| Crystal | Space group | Functional | Result | experimental value |
|---|---|---|---|---|
| tetragonal Ba3Ge2 | P4_32_12, No. 96 | PET-OMAD-S (machine-learned potential) | Voigt–Reuss–Hill shear modulus 16.16 GPa; aggregate Young's modulus Y (VRH) 41.13 GPa; elastic stiffness constant C11 49.95 GPa; elastic stiffness constant C12 15.86 GPa; elastic stiffness constant C13 20.82 GPa; elastic stiffness constant C33 58.50 GPa | - |
| CePdSn | F-43m | PBEsol | Voigt–Reuss–Hill shear modulus 34.83 GPa; aggregate Young's modulus Y (VRH) 93.09 GPa; elastic stiffness constant C11 158.8 GPa; elastic stiffness constant C12 62.81 GPa; elastic stiffness constant C44 28.06 GPa | - |
| orthorhombic TaNb2P3 | Amm2, No. 38 | PET-OMat-S (machine-learned potential) | Voigt–Reuss–Hill shear modulus 120.5 GPa; aggregate Young's modulus Y (VRH) 298.7 GPa | - |
| wurtzite mercury(II) selenide | - | r2SCAN+rVV10 | Voigt–Reuss–Hill shear modulus 12.15 GPa; aggregate Young's modulus Y (VRH) 33.84 GPa; elastic stiffness constant C11 69.36 GPa; elastic stiffness constant C12 47.58 GPa; elastic stiffness constant C13 39.08 GPa; elastic stiffness constant C33 82.14 GPa | HgSe (F-43m): shear modulus = 14.8 GPa (isotropic average of measured elastic constants) |